First-principles data

BaSrIn2Se5 in P21/c by r²SCAN -> magnetic moment 0.0 μ_B/atom
As<sub>3</sub>Rh<sub>4</sub> in Pnma, No. 62 by r2SCAN, quasi-harmonic to first order -> α<sub>V</sub>/3 at 300 K (r2SCAN) 9.5 ×10⁻⁶ K⁻¹, linear thermal expansivity α averaged from 300 K to 1000 K using the r2SCAN meta-GGA 9.9 ×10⁻⁶ K⁻¹, r2SCAN Grüneisen parameter γ at 300 K 2.03, r2SCAN thermal pressure coefficient at 300 K 5.14 MPa/K
AlLa<sub>2</sub>N<sub>5</sub>W in P2<sub>1</sub>/m, No. 11 by r²SCAN -> density ρ 6.35 g cm⁻³, formation energy with respect to competing phases 180 meV per atom, atomisation energy per atom 6.10 eV per atom
TlIn3S5 in C2/m by HSE -> calculated minimum vertical gap between the valence and conduction bands 2.65 eV, calculated E<sub>gap</sub> with SO coupling 2.53 eV
delafossite CuFeO2 in R-3m by r2SCAN+U -> mean atomic volume 11 Å³/atom [measured: volume 11.41 Å³/atom (diffraction)]
Hg4PoTe3 in P3121 by r2SCAN+rVV10 -> magnetic moment 0.0 μ_B/atom
HfNbSi<sub>2</sub> in P1, No. 1 by r²SCAN -> magnetic moment 0.0 μ_B/atom
BLa<sub>2</sub>N<sub>3</sub>Zn<sub>2</sub> in Cmcm, No. 63 by r²SCAN -> magnetic moment 0.0 μ_B/atom
La2PdS5 in Pnma by r2SCAN+rVV10 -> density ρ 5.05 g cm⁻³, formation energy with respect to competing phases 179 meV per atom, atomisation energy per atom 5.11 eV per atom
MgAl<sub>2</sub>(AsO<sub>4</sub>)<sub>2</sub>(OH)<sub>2</sub>·8H<sub>2</sub>O in P-1, No. 2 by r²SCAN -> mean atomic volume 8 Å³/atom [measured: volume 8.80 Å³/atom (diffraction)]
InTi3N5 in P2/m by r²SCAN -> mean atomic volume 14 Å³/atom
BaOZn in P4/nmm, No. 129 by r²SCAN -> mean atomic volume 19 Å³/atom
Sc4PtSi4 in C2/m by the RPA on formation and cohesion (on r2SCAN's orbitals) -> compound formation energy from RPA total energies -0.91 eV per atom, E<sub>coh</sub> (RPA) 5.27 eV per atom
C<sub>2</sub>Re<sub>2</sub>Sc in P-3m1, No. 164 by r²SCAN -> mean atomic volume 11 Å³/atom
BeO<sub>4</sub>Ti<sub>2</sub> in P2<sub>1</sub>/c, No. 14 by r2SCAN+U -> mean atomic volume 10 Å³/atom
CuF<sub>8</sub>W in P6<sub>3</sub>/mmc, No. 194 by r2SCAN+rVV10 -> mean atomic volume 14 Å³/atom
In<sub>2</sub>PdSe<sub>6</sub>Si in P1, No. 1 by r2SCAN+rVV10 -> density ρ 5.52 g cm⁻³, formation energy with respect to competing phases 31 meV per atom, atomisation energy per atom 3.61 eV per atom
Li4CrSi5N10 in Cm by r²SCAN -> shear modulus 105 GPa, Young's modulus E 256 GPa
SnS3 in P21/m by r2SCAN+rVV10 -> mean atomic volume 24 Å³/atom
Ag<sub>2</sub>AlBO<sub>4</sub> in P2<sub>1</sub>, No. 4 by r²SCAN -> formation enthalpy -1.8 eV per atom
B<sub>2</sub>CoTa<sub>2</sub>(010) surface in Immm, No. 71 by r²SCAN -> surface energy γ 3.4 J m⁻²
Ga<sub>2</sub>MgO<sub>6</sub>Sn in Pna2<sub>1</sub>, No. 33 by r²SCAN -> formation enthalpy -2.2 eV per atom
Fe<sub>3</sub>N<sub>4</sub>Ti in I-42m, No. 121, double counting: fixed, bands: pbesol, kelvin: 600 by PBEsol+DMFT at 600 K with a fixed double counting -> share of the density of states projected onto magnetic ions at the poorer gap edge in dynamical mean-field theory (0 if there is no gap or a wide band sets it) 0.00 %
Pd<sub>5</sub>TeV in P4/mmm, No. 123, double counting: fixed, bands: r2scan, kelvin: 600 by r2SCAN+DMFT at 600 K with a fixed double counting, paramagnetic -> E<sub>g</sub> (DMFT, paramagnetic) 0.0 eV, largest long-lived local moment of the paramagnet along a single axis from dynamical mean-field theory 2.10 μB, highest DMFT-calculated instantaneous local moment along the quantization axis 2.57 μB